Relaxed structures from a DFT study of Te on S's site in HfS2 (P-3m1)

They can include metastable forms and reference structures, such as a clean host or a free molecule. Learned potentials proposed many of the starting structures, and made any amorphous part.

A periodic cell (Hf18S35Te), relaxed in DD-RSH-CAM:
54
Lattice="10.8913 0 0 5.4457 9.4321 0 0 0 11.7602" pbc="T T T"
S 3.645 2.103 1.385
S 7.255 2.099 1.385
S 5.449 5.245 1.4
S 9.072 5.259 1.394
S 12.719 5.254 1.389
S 7.274 8.377 1.394
S 10.901 8.392 1.405
S 14.519 8.383 1.389
Te 10.901 2.104 1.805
S 1.821 1.049 4.495
S 5.451 1.043 4.46
S 9.078 1.049 4.497
S 3.624 4.189 4.457
S 7.277 4.187 4.458
S 10.896 4.198 4.496
S 9.087 7.344 4.462
S 12.705 7.344 4.462
S 5.45 7.352 4.459
Hf 3.642 0.002 5.908
Hf 1.825 3.15 5.928
Hf 5.449 3.146 5.881
Hf 9.074 3.148 5.929
Hf 3.635 6.29 5.882
Hf 7.266 6.291 5.88
Hf 10.897 6.298 5.91
Hf 5.449 9.428 5.93
Hf 12.703 9.431 5.909
S 3.65 2.1 7.34
S 7.25 2.099 7.339
S 5.45 5.241 7.314
S 9.073 5.255 7.339
S 12.719 5.254 7.34
S 7.273 8.374 7.338
S 14.518 8.374 7.339
S 10.897 2.099 7.353
S 10.895 8.386 7.351
S 1.814 1.055 10.291
S 5.449 1.05 10.286
S 9.088 1.058 10.288
S 3.662 4.215 10.268
S 7.245 4.21 10.27
S 10.894 4.194 10.29
S 5.449 7.319 10.271
S 9.085 7.342 10.286
S 12.706 7.34 10.286
Hf 3.639 0 11.728
Hf 7.263 0.002 11.716
Hf 5.45 3.146 11.728
Hf 1.859 3.173 11.668
Hf 9.04 3.173 11.677
Hf 7.266 6.294 11.725
Hf 10.895 6.299 11.731
Hf 14.523 6.295 11.73
Hf 5.449 9.389 11.678

A periodic cell (Hf18S35Te, charge +1, net moment 1 μB), relaxed in DD-RSH-CAM:
54
Lattice="10.8913 0 0 5.4457 9.4321 0 0 0 11.7602" pbc="T T T"
Hf 5.468 3.136 0.026
Hf 14.526 6.316 0.024
S 3.561 2.117 1.381
S 7.306 2.085 1.393
S 5.445 5.242 1.432
S 9.074 5.234 1.377
S 12.688 5.18 1.376
S 7.254 8.389 1.378
S 10.897 8.392 1.398
S 14.529 8.427 1.391
Te 10.817 2.05 1.858
S 5.453 1.047 4.442
S 3.628 4.192 4.448
S 7.284 4.193 4.447
S 9.094 7.348 4.449
S 12.711 7.344 4.44
S 5.458 7.357 4.448
S 1.835 1.053 4.485
S 9.104 1.062 4.455
S 10.907 4.206 4.483
Hf 0.022 0.001 5.919
Hf 3.651 0.002 5.901
Hf 7.26 -0.001 5.881
Hf 5.457 3.149 5.869
Hf 1.834 3.154 5.924
Hf 9.087 3.162 5.917
Hf 3.641 6.296 5.868
Hf 7.274 6.297 5.87
Hf 10.903 6.306 5.896
S 3.658 2.102 7.334
S 7.267 2.094 7.315
S 10.9 2.102 7.343
S 5.456 5.246 7.305
S 9.083 5.261 7.332
S 12.724 5.262 7.331
S 7.28 8.378 7.335
S 10.914 8.396 7.338
S 14.522 8.39 7.317
S 1.808 1.053 10.266
S 5.435 1.076 10.3
S 9.078 1.052 10.255
S 3.695 4.226 10.258
S 7.193 4.209 10.271
S 10.89 4.19 10.264
S 5.424 7.271 10.269
S 9.069 7.336 10.285
S 12.723 7.318 10.297
Hf 1.918 3.211 11.554
Hf 9.019 3.188 11.601
Hf 5.451 9.364 11.601
Hf 10.88 6.305 11.729
Hf 9.079 9.421 11.726
Hf 12.69 9.424 11.684
Hf 7.265 6.296 11.754

A periodic cell (Hf18S35Te, charge +2), relaxed in DD-RSH-CAM with forces of up to 0.11 eV/Å left:
54
Lattice="10.8913 0 0 5.4457 9.4321 0 0 0 11.7602" pbc="T T T"
Hf 5.314 3.048 0.04
Hf 8.791 3.081 0.01
Hf 7.098 6.204 0.034
Hf 10.712 6.195 0.019
Hf 16.132 9.236 0.001
Hf 8.897 9.333 0.019
Hf 14.366 6.238 0.051
S 3.438 2.037 1.436
S 12.55 5.118 1.436
S 10.724 8.297 1.431
S 7.043 1.959 1.453
S 5.279 5.154 1.451
S 8.892 5.173 1.452
S 7.098 8.277 1.451
S 14.293 8.284 1.458
Te 10.544 1.906 2.116
S 9.408 1.228 4.21
S 5.595 1.138 4.383
S 2.004 1.168 4.444
S 3.789 4.27 4.443
S 7.448 4.276 4.426
S 11.097 4.275 4.445
S 5.627 7.434 4.423
S 9.247 7.426 4.416
S 12.868 7.403 4.384
Hf 7.314 0.023 5.804
Hf 3.791 0.094 5.837
Hf 5.62 3.232 5.849
Hf 3.805 6.38 5.844
Hf 7.433 6.375 5.827
Hf 11.061 6.364 5.83
Hf 0.252 0.07 5.891
Hf 2.008 3.245 5.941
Hf 9.272 3.307 5.899
S 7.49 2.121 7.197
S 14.67 8.555 7.192
S 3.833 2.165 7.313
S 11.04 2.166 7.305
S 5.619 5.329 7.282
S 9.258 5.353 7.305
S 12.878 5.366 7.309
S 7.458 8.467 7.305
S 11.083 8.481 7.277
S 5.25 0.973 10.322
S 3.528 4.146 10.262
S 7.064 4.105 10.325
S 5.258 7.22 10.324
S 8.907 7.247 10.331
S 12.537 7.212 10.321
S 1.556 0.997 10.44
S 8.938 0.982 10.377
S 10.708 4.001 10.447
Hf 1.862 3.179 11.644
Hf 12.503 9.317 11.698

A periodic cell (Hf18S35Te, charge +4), relaxed in DD-RSH-CAM with forces of up to 0.13 eV/Å left:
54
Lattice="10.8913 0 0 5.4457 9.4321 0 0 0 11.7602" pbc="T T T"
Hf 5.445 9.11 0.042
Hf 5.467 3.009 0.115
Hf 3.624 6.172 0.096
Hf 7.286 6.168 0.102
S 3.538 2.021 1.415
S 7.389 1.998 1.421
S 9.113 5.014 1.402
S 12.68 5.009 1.401
S 10.902 8.263 1.424
S 5.451 5.113 1.504
S 7.318 8.226 1.493
S 14.461 8.233 1.489
Te 10.869 1.604 2.612
S 5.44 1.154 4.343
S 1.672 1.292 4.316
S 9.201 1.272 4.327
S 3.595 4.31 4.422
S 7.292 4.315 4.422
S 9.065 7.448 4.351
S 5.442 7.542 4.435
S 12.713 7.453 4.357
S 10.894 4.309 4.454
Hf 7.162 0.048 5.797
Hf 3.702 0.058 5.778
Hf 5.445 3.276 5.799
Hf 7.239 6.419 5.808
Hf 10.885 6.41 5.773
Hf 14.538 6.414 5.811
Hf 10.883 0.086 6.037
Hf 9.078 3.394 5.98
Hf 12.703 3.39 5.985
S 3.6 2.144 7.195
S 7.292 2.145 7.191
S 10.876 8.525 7.249
S 10.89 2.232 7.339
S 5.443 5.35 7.256
S 9.084 5.46 7.309
S 12.688 5.461 7.308
S 7.327 8.543 7.268
S 14.45 8.537 7.271
S 7.146 4.122 10.246
S 5.448 0.97 10.349
S 10.895 4.03 10.317
S 3.772 4.119 10.251
S 9.051 7.21 10.336
S 12.743 7.2 10.331
S 1.699 0.92 10.44
S 9.196 0.915 10.429
S 5.455 7.153 10.372
Hf 8.896 3.144 11.517
Hf 2.014 3.15 11.508
Hf 10.894 6.175 11.742
Hf 9.092 9.299 11.748
Hf 12.694 9.293 11.725

A periodic cell (Hf18S35Te, charge +3, net moment 1 μB), relaxed in DD-RSH-CAM:
54
Lattice="10.8913 0 0 5.4457 9.4321 0 0 0 11.7602" pbc="T T T"
Hf 10.74 6.223 0.008
Hf 16.183 9.21 0.004
Hf 8.931 9.349 0.009
Hf 5.325 3.063 0.087
Hf 7.137 6.232 0.063
Hf 14.387 6.242 0.079
S 3.406 2.068 1.419
S 12.557 5.081 1.412
S 10.755 8.318 1.434
S 7.122 1.986 1.471
S 5.306 5.173 1.481
S 8.934 5.183 1.465
S 7.142 8.299 1.475
S 14.322 8.307 1.471
Te 10.502 1.853 2.239
S 9.349 1.193 4.28
S 5.588 1.123 4.376
S 1.925 1.166 4.425
S 3.758 4.249 4.444
S 7.434 4.246 4.433
S 11.059 4.224 4.449
S 5.594 7.43 4.429
S 9.208 7.393 4.385
S 12.85 7.393 4.382
Hf 3.768 0.069 5.787
Hf 5.594 3.225 5.849
Hf 3.784 6.357 5.846
Hf 7.395 6.351 5.821
Hf 11.032 6.351 5.805
Hf 12.718 9.426 5.836
Hf 0.218 0.037 5.945
Hf 1.988 3.237 5.968
Hf 9.233 3.297 5.958
S 7.446 2.098 7.229
S 14.632 8.522 7.226
S 3.804 2.119 7.297
S 11.022 2.152 7.34
S 5.593 5.31 7.294
S 9.238 5.36 7.314
S 12.838 5.357 7.308
S 7.457 8.451 7.301
S 11.021 8.454 7.273
S 3.609 4.179 10.242
S 5.289 1.011 10.334
S 7.075 4.132 10.33
S 5.293 7.221 10.337
S 12.578 7.237 10.325
S 8.924 7.264 10.328
S 1.579 0.986 10.414
S 9.003 1.011 10.421
S 10.716 4.043 10.399
Hf 1.882 3.2 11.536
Hf 8.795 3.149 11.739
Hf 12.528 9.332 11.699

A periodic cell (Hf18S35Te, charge +3, net moment 1 μB), relaxed in HSE06:
54
Lattice="10.8913 0 0 5.4457 9.4321 0 0 0 11.7602" pbc="T T T"
Hf 5.577 9.217 0.022
Hf 5.55 3.058 0.1
Hf 3.734 6.232 0.081
Hf 7.374 6.246 0.078
S 7.461 2.055 1.42
S 9.196 5.097 1.41
S 11.011 8.307 1.428
S 3.713 2.01 1.463
S 12.798 5.137 1.45
S 5.564 5.167 1.484
S 7.437 8.285 1.484
S 14.598 8.306 1.474
Te 11.122 1.814 2.29
S 1.56 1.217 4.261
S 5.334 1.128 4.372
S 9.017 1.177 4.404
S 3.496 4.254 4.44
S 7.171 4.259 4.448
S 5.337 7.439 4.431
S 8.977 7.398 4.389
S 12.602 7.398 4.39
S 10.769 4.262 4.462
Hf 3.642 0.005 5.827
Hf 7.154 0.071 5.773
Hf 7.147 6.366 5.846
Hf 10.785 6.353 5.82
Hf 14.423 6.358 5.822
Hf 10.723 0.044 5.946
Hf 5.335 3.226 5.853
Hf 8.954 3.257 5.956
Hf 12.577 3.312 5.958
S 3.476 2.105 7.22
S 7.19 8.528 7.229
S 7.142 2.127 7.276
S 10.796 2.158 7.33
S 5.333 5.315 7.287
S 8.97 5.36 7.314
S 12.592 5.368 7.32
S 10.802 8.479 7.263
S 14.363 8.467 7.287
S 5.564 1.008 10.341
S 3.798 4.134 10.323
S 7.258 4.164 10.259
S 9.177 7.25 10.323
S 12.842 7.255 10.333
S 1.86 0.985 10.417
S 9.296 0.99 10.431
S 11.021 4.048 10.381
S 5.563 7.215 10.359
Hf 8.993 3.204 11.558
Hf 2.074 3.148 11.686
Hf 9.216 9.333 11.728
Hf 12.81 9.351 11.739
Hf 11.003 6.224 11.756

A periodic cell (Hf18S35Te, charge +3, net moment 1 μB), relaxed in DD-RSH-CAM with forces of up to 0.10 eV/Å left:
54
Lattice="10.8913 0 0 5.4457 9.4321 0 0 0 11.7602" pbc="T T T"
Hf 5.579 9.216 0.015
Hf 5.553 3.058 0.104
Hf 3.739 6.23 0.084
Hf 7.375 6.243 0.082
S 7.471 2.052 1.421
S 9.2 5.092 1.41
S 11.014 8.307 1.429
S 3.718 2.007 1.466
S 12.804 5.136 1.453
S 5.566 5.166 1.493
S 7.438 8.287 1.485
S 14.603 8.308 1.475
Te 11.127 1.815 2.289
S 1.558 1.22 4.265
S 5.33 1.132 4.37
S 9.014 1.179 4.405
S 3.491 4.255 4.438
S 7.168 4.26 4.448
S 5.332 7.441 4.428
S 8.972 7.399 4.385
S 12.6 7.4 4.383
S 10.766 4.259 4.458
Hf 3.637 0.008 5.825
Hf 7.151 0.071 5.772
Hf 7.142 6.369 5.847
Hf 10.784 6.355 5.815
Hf 14.419 6.36 5.822
Hf 10.719 0.044 5.949
Hf 5.33 3.229 5.854
Hf 8.952 3.258 5.96
Hf 12.575 3.314 5.962
S 3.474 2.106 7.226
S 7.188 8.529 7.234
S 7.137 2.127 7.28
S 10.794 2.158 7.336
S 5.328 5.318 7.291
S 8.968 5.365 7.315
S 12.588 5.372 7.323
S 10.797 8.479 7.262
S 14.358 8.468 7.291
S 5.567 1.01 10.338
S 3.802 4.132 10.325
S 7.259 4.164 10.256
S 9.178 7.245 10.322
S 12.848 7.25 10.33
S 1.863 0.986 10.41
S 9.296 0.985 10.419
S 11.027 4.049 10.375
S 5.567 7.211 10.355
Hf 8.998 3.2 11.552
Hf 2.074 3.145 11.689
Hf 9.218 9.332 11.725
Hf 12.814 9.348 11.737
Hf 11.007 6.223 11.757
